Computed values

With r2SCAN, we obtain for the Hf5N4 (101) surface [I4/m, no. 87] (11.5 Å slab) a mean NN distance of 2.156 angstrom, a distance between the top and bottom atomic planes of the slab of 10.39 angstrom and a shortest interatomic contact of 2.064 angstrom.
Calculations on MgHg2Se2S [P1, no. 1] with PET-MAD-S 1.6 (machine-learned potential) yield a bulk modulus B of 49 GPa.
With SCAN, we obtain for a neutral Ta antisite on the Na site (Ta_Na) in ordered Na0.5Li0.5TaS2 [P-3m1, no. 164] (72-atom supercell, referenced to the pure elements) (remark: doubtful: it includes the strain energy of another functional's geometry) a formation energy E_f of 4.9 eV.
With r2SCAN, we obtain for the Ru2Ir3Co2 (001) surface [C2/m, no. 12] (15.6 Å slab) a surface energy of 2.7 J m⁻².
With HSE06, we obtain for the TaVMoC2 (11-20) surface [R3m, no. 160] (9.1 Å slab) a computed E_gap of 0.0 eV.
With r²SCAN+SOC, we obtain for the HfSb2 (101) surface [I4/mcm, no. 140] (6.8 Å slab) a vacuum work function of 4.5 eV.
With HSE06, we obtain for MgLaInSiO6 [I-4, no. 82] (remark: doubtful: the cell and its end members may not have kept one structure) a formation energy referenced to the I4/m phases of MgLa2SiO6 and MgIn2SiO6 of 10.49 meV per atom.
Calculations on a 2D form of RhBr3 [C2/m, no. 12] (3-layer-thick film) with HISS yield a CBM depth below vacuum of 4.3 eV.
Calculations on Ti10BC5Si4 [P2/m] with PET-MAD-S 1.6 (machine-learned potential) yield a bulk modulus B of 162 GPa.
Calculations on Se on the Cl site (Se_Cl) (6-fold site) in Cs2ScCl5 [P4/mmm, no. 123] (1-in-20 replacement) with AM05 (remark: doubtful: it includes the strain energy of another functional's geometry) yield a substitution energy of 3.0 eV.
Calculations on Mg on the Al site (Mg_Al) in RuAl2 [I4/mmm, no. 139] (1-in-18 replacement) with SCAN (remark: doubtful: it includes the strain energy of another functional's geometry) yield a substitution energy of 1.0 eV.
Calculations on Cr6IrRh [Pm-3, no. 200] with r2SCAN yield a theoretical density of 10.38 g/cm3, a mean NN distance of 2.356 angstrom, an average distance from Ir to its 12 nearest neighbors of 2.572 angstrom and an average distance from Rh to its 12 nearest neighbors of 2.566 angstrom.
Calculations on the LaBiO3 (0001) surface [R-3, no. 148] (9.9 Å slab) with vdW-DF-cx yield an E_vac − E_VBM of 1.7 eV.
With r²SCAN+rVV10, we obtain for the SrZn3 (100) surface [C2/m, no. 12] (6.1 Å slab) a surface energy of 0.8 J m⁻².
Calculations on the CsSbF4 (100) surface [C2, no. 5] (11.3 Å slab) with HSE06 yield a computed E_gap of 5.7 eV.
Calculations on Hf4AlP [I422] with LDA yield an electronic DOS in a window of about ±0.2 eV centered on the Fermi energy of 0.425 states/eV per atom.
Calculations on Sb on the vanadium site (Sb_V) (12-fold site) in V5S4 [I4/m, no. 87] (1-in-15 replacement) with PBEsol yield a substitution energy of 4.3 eV.
Calculations on a neutral vacant N site (Vac_N) (site 5 of 8) in ordered In0.125Al0.875N [Pm, no. 6] (32 atoms per supercell) with r2SCAN yield a mean outward relaxation of the nearest neighbours around the defect of -0.022 angstrom and a maximum host-atom displacement Δr_max of 0.120 angstrom.
With HSE06, we obtain for S on the N site (S_N) in HfTiN [P3m1, no. 156] (1-in-9 replacement) a substitution energy of 1.1 eV.
With PBEsol+DMFT, we obtain for Sr4RuGaO8 [Cmmm, no. 65] (remark: not the ground state) a largest persistent d-electron local moment in the paramagnet of 2.343 μB and a largest instantaneous d-electron local moment of 2.659 μB.
With PBEsol, we obtain for the chalcopyrite Ga0.5Al0.5As (110) surface (10.0 Å slab) a CBM depth below vacuum of 4.5 eV.
With LDA, we obtain for Ga3AlNP3 [P3m1, no. 156] a computed energy gap between occupied and unoccupied states of 0.000 eV.
Calculations on the neutral Mo self-interstitial (Mo_i) in Zr4MoIn3 [P4/mmm, no. 123] (32 atoms per supercell) with LDA yield an electronic DOS in a window of about ±0.4 eV centered on the Fermi energy of 0.618 states/eV per atom.
With PBEsol, we obtain for Fe3Se4 [R-3, no. 148] an electronic DOS in a window of about ±0.4 eV centered on the Fermi energy of 0.698 states/eV per atom, a spin polarization near E_F of 11.63 % and a max. atomic spin moment m_s of 1.441 μB. Experimentally, Fe3Se4 (monoclinic, pseudo NiAs type, C2/m) has an ordered moment of 2.89 μB (powder, for Fe, 4.2 K, Fe(1) site, 2(c), neutron diffraction).
With HISS, we obtain for the PbSnSe2 (001) surface [Cmmm, no. 65] (15.1 Å slab) a computed E_gap of 0.8 eV.
With rVV10, we obtain for a sheet of Ga2TeSe [Pnma] (2 layers) a computed E_g^dir of 0.904 eV. As measured, GaTe0.5Se0.5 (alloy, monoclinic, C2/m) has a band gap of 1.8 eV (nanostructure, photoluminescence).
Calculations on the GaO (010) surface [Immm, no. 71] (7.9 Å slab) with HISS yield a computed E_gap of 3.9 eV.
With r²SCAN+SOC, we obtain for a neutral Sn interstitial in Ba2LaPd4Sn3 [P-4m2] (30-atom cell) an electronic DOS in a window of about ±0.4 eV centered on the Fermi energy of 0.544 states/eV per atom.
Calculations on Ti4Ta4C7N [Fdd2, no. 43] (widely separated impurity pair) with r2SCAN (remark: doubtful) yield a binding energy E_b of the defect pair (negative for attraction) of 0.090 eV.
Calculations on the Ni3Sn (10-10) surface [P6_3/mmc, no. 194] (4.5 Å slab) with vdW-DF3-opt2 yield an electronic DOS in a window of about ±0.2 eV centered on the Fermi energy of 1.665 states/eV per atom.
Calculations on W on the Ge site (W_Ge) in Hf2Ge [I4/mcm, no. 140] (1-in-8 replacement) with r2SCAN yield a substitution energy of 3.7 eV.
Calculations on the ScPdAuZn (110) surface [F-43m, no. 216] (6.8 Å slab) with HSE06 yield a vacuum work function of 4.0 eV.